compound  symmetry  case  measured  method  result
tetragonal ordered AlP<sub>0.4</sub>As<sub>0.6</sub>  I-4m2  under an applied pressure of 6 GPa  -  r²SCAN  static dielectric constant 9.6
LiAgTa2O6  R3  -  -  mBJ  theoretical E<sub>g</sub> 2.84 eV
hexagonal Sn<sub>2</sub>PbSi  P-6m2  -  -  r2SCAN+SOC  mean atomic volume 32.3 Å³ per atom
tetragonal BaS<sub>3</sub> (barium trisulfide)  P-42<sub>1</sub>m  biaxial ε<sub>∥</sub> = +1%, (001) plane  unstrained BaS3 (P21212): volume 24.16 Å³/atom (diffraction)  PBEsol  mean atomic volume 24.1 Å³ per atom